DFT results

triclinic Ba4Sn11RuO16 in P1, #1 was studied in r²SCAN, where its magnetic moment equals 0.00 μ_B/atom.
monoclinic RbEuAsSe3 in P2_1/c, #14 was studied in r²SCAN+rVV10 (remark: the magnetic order is undecided), where its magnetic moment equals 1.17 μ_B/atom.
Within r²SCAN+U, tetragonal Ga2VO4 in P4_122, #91 is found to have a magnetic moment of 0.00 μ_B/atom.
Within r²SCAN, hexagonal Na5Ru19P12 in P-62m, #189 (remark: the magnetic order is undecided) is found to have a magnetic moment of 0.05 μ_B/atom.
triclinic In24IrAs7Se48 in P1, #1 was studied in r²SCAN+rVV10, where its magnetic moment equals 0.00 μ_B/atom.
Within r²SCAN, CrNi6Zn in P4/mmm is found to have a magnetic moment of 0.07 μ_B/atom.
hexagonal Sr2Au3In6 in P-62m, #189 was studied in r²SCAN, where its magnetic moment equals 0.00 μ_B/atom.
rock salt RbBr in Fm-3m, #225 was studied in r²SCAN+rVV10, where its magnetic moment equals 0.00 μ_B/atom.
trigonal K4Hf5O12 in P-3m1, #164 was studied in r²SCAN+rVV10, where its magnetic moment equals 0.00 μ_B/atom.
Within r²SCAN+rVV10, monoclinic ordered Ta0.5Nb0.5S2 in Pm, #6 is found to have a magnetic moment of 0.00 μ_B/atom.
rhombohedral ordered Hf0.2Zr0.8N in R-3m, #166 was studied in GGA-PBEsol, where its magnetic moment equals 0.00 μ_B/atom.
AgAu in R-3m was studied in r²SCAN, where its magnetic moment equals 0.00 μ_B/atom.
Within r²SCAN+rVV10, monoclinic BiSe2 in C2/m, #12 is found to have a magnetic moment of 0.00 μ_B/atom.
Within r²SCAN, monoclinic NaCuTe2 in P2_1/c, #14 is found to have a magnetic moment of 0.00 μ_B/atom.
tetragonal Sr8Al11SbO24Se2 in P-4, #81 was studied in HSE, where its magnetic moment equals 0.00 μ_B/atom.
Within r²SCAN, tetragonal La2Cu5Ga3 in P4mm, #99 is found to have a magnetic moment of 0.00 μ_B/atom.
Sc5Pt3 in P63/mcm was studied in r²SCAN, where its magnetic moment equals 0.00 μ_B/atom.
Within r²SCAN+rVV10, orthorhombic Sr7In3N2 in Cmmm, #65 is found to have a magnetic moment of 0.00 μ_B/atom.
rhombohedral Ca2NiGa in R3m, #160 was studied in r²SCAN, where its magnetic moment equals 0.00 μ_B/atom.
orthorhombic HfOsSi in Ima2, #46 was studied in r²SCAN, where its magnetic moment equals 0.00 μ_B/atom.
BaCu3Si2 in Cmcm was studied in r²SCAN, where its magnetic moment equals 0.00 μ_B/atom.
C15 TmAl2 was studied in r²SCAN (remark: 4f moments left out), where its magnetic moment equals 0.00 μ_B/atom. Experimentally, TmAl2 (Fd-3m) has a saturation moment per atom of 2.137 μB (2 K, SQUID magnetometry).
Sc5Ge2Te2 in Cmce was studied in GGA-PBEsol, where its magnetic moment equals 0.00 μ_B/atom.
Within r²SCAN+rVV10, orthorhombic Rb4AuI3 in Cmmm, #65 is found to have a magnetic moment of 0.00 μ_B/atom.